Simulation summary

[LDA] TiSe2 [P63mc], +1.6% biaxial strain in the (0001) plane: average DOS within approximately ±0.2 eV of the Fermi level = 0.367 states/eV per atom, strain energy per atom = 3.188 meV per atom, mean in-plane stress (negative in compression) = 1.982 GPa
[rVV10] MnPtS4 [P-1, #2]: net spin moment = 0.00 μ_B/atom
[HSE06+D3(BJ)] ordered SiS0.5Te1.5 [Cm, #8]: atomic volume = 29.8 Å3/atom
[LDA] Li3NbO4 (lithium orthoniobate) [I4/mmm, #139]: calculated energy band gap = 1.12 eV
[LDA] CsO (cesium peroxide) [Cmce, #64], [010] axis strained uniaxially by +1.5%: atomic volume = 24.1 Å3/atom [lab value: unstrained CsO (Immm): volume = 26.11 Å³/atom (diffraction)]
[HSE06] Hf2ZnAl3 [R-3m, #166]: atomic volume = 17.0 Å3/atom
[TM] Au3In2Sn [R32, #155] (remark: doubtful: it relaxed to a cell whose proportions differ from the given one's by over 8%): formation energy from the elements = -0.06 eV per atom
[r2SCAN] Ga2SeTe2 [Imm2], at 2 GPa: lattice constant a = 4.085 Å, b = 12.05 Å, length of lattice vector c = 5.760 Å, density ρ = 5.545 g/cm³, average distance from each atom to its closest neighbor = 2.456 Å, shortest Te–neighbor distance in the first coordination shell = 2.623 Å
[HSE06] La2Rh [P-3m1, #164]: elastic-constant Debye temperature TD = 137.6 K
[r2SCAN] AsNO [P32, #145], keeping the PNO lattice: calculated energy band gap = 3.33 eV
[r2SCAN] cubic Mn2FeGa (remark: doubtful): lattice constant a = 5.844 Å, average distance from each atom to its closest neighbor = 2.531 Å, shortest Mn–neighbor distance in the first coordination shell = 2.531 Å, longest Mn bond length in the first coordination shell = 2.531 Å
[PET-OMat-S (machine-learned potential)] MoW5 [C2/m, #12]: frequency of the lowest Γ-point optical mode (negative values denote imaginary frequencies) = 123.2 cm-1
[PBEsol] TiIrRhPt [Pmmm], +3% uniaxial strain along [100], other dimensions held: average DOS within approximately ±0.2 eV of the Fermi level = 0.539 states/eV per atom, Fermi velocity averaged over the Fermi surface = 4.947 10⁵ m/s, strain energy per atom = 17.07 meV per atom, uniaxial stress σ (positive in tension) = 12.38 GPa
[optPBE-vdW] MgZnSe2 [R3m], -1.5% biaxial strain in the (0001) plane: strain energy per atom = 3.631 meV per atom, mean in-plane stress (negative in compression) = -1.502 GPa
[GAM] B11 TiAg [P4/nmm] (remark: doubtful: the average over energy may be far from the value at the Fermi level itself, and can even change the other way): average DOS within approximately ±0.2 eV of the Fermi level = 0.547 states/eV per atom
[optB88-vdW] Ca2CuO3 (dicalcium cuprate) [Immm, #71], under biaxial strain of -2% in the (100) plane: average DOS within approximately ±0.2 eV of the Fermi level = 0.116 states/eV per atom
[HSE06] NaLi2Sb [Fm-3m]: formation energy referenced to the Fm-3m phases of Li3Sb and Na3Sb = -21.42 meV per atom
[LDA] Mn2Ge [P63/mmc, #194]: net spin moment = 1.57 μ_B/atom
[HSE06] PbSiO3 (lead metasilicate) [Pm-3m, #221], under biaxial strain of -1.5% in the (001) plane: calculated energy band gap = 2.74 eV
[PBEsol] Mg3Au2Ag [P4/mmm, #123]: average DOS within approximately ±0.2 eV of the Fermi level = 0.286 states/eV per atom, GH = 34.11 GPa, Young's modulus (Voigt–Reuss–Hill average) = 90.24 GPa, second-order elastic constant C11 = 106.0 GPa, second-order elastic constant C12 = 75.16 GPa, second-order elastic constant C13 = 74.72 GPa
[rVV10] TiVBr6 [P-31m]: second-order elastic constant C44 = 4.09 GPa, largest normal-mode wavenumber at the simulation cell's Brillouin-zone center = 281.0 cm-1, max. atomic spin moment ms = 2.186 μB, Voigt-Reuss-Hill Poisson ratio ν_VRH = 0.287
[WC] ordered Zn0.25Hg0.75S [I-42m, #121] (remark: doubtful: it includes the strain energy of another functional's geometry): formation energy from the elements = -0.35 eV per atom
[PBEsol] TaHf2Mo3Al2 [C2, #5]: formation energy from the elements = -0.15 eV per atom
[r2SCAN] TlSbBr6 [C2/m, #12]: atomic volume = 38.0 Å3/atom
[TM] Sc2HfCu2 [P-3m1, #164]: formation energy from the elements = 0.05 eV per atom
[PBEsol] Ru4Cu3NiP4 [P-43m, #215]: formation energy from the elements = -0.37 eV per atom
[LC-ωPBE] Zn6SnO8 [Fm-3m, #225]: calculated smallest direct gap = 8.143 eV
[PET-OMat-S (machine-learned potential)] CrMn2Ni [Fm-3m, #225], under biaxial strain of +1.2% in the (001) plane: strain energy per atom = 1.167 meV per atom, mean in-plane stress (negative in compression) = 1.434 GPa
[HSE12s] ordered Sr0.75Ca0.25H2 [I4/mmm, #139]: elastic-constant Debye temperature TD = 422.1 K
[BEEF-vdW] SrMg2In2 [I4/mmm, #139]: atomic volume = 29.7 Å3/atom
[MS-PBEl] BaAuIn2Si [I4mm, #107]: formation energy from the elements = -0.48 eV per atom
[WC+SOC] Ag3Ga [Pm-3m], -0.8% biaxial strain in the (111) plane: average DOS within approximately ±0.2 eV of the Fermi level = 0.318 states/eV per atom, Fermi velocity averaged over the Fermi surface = 11.19 10⁵ m/s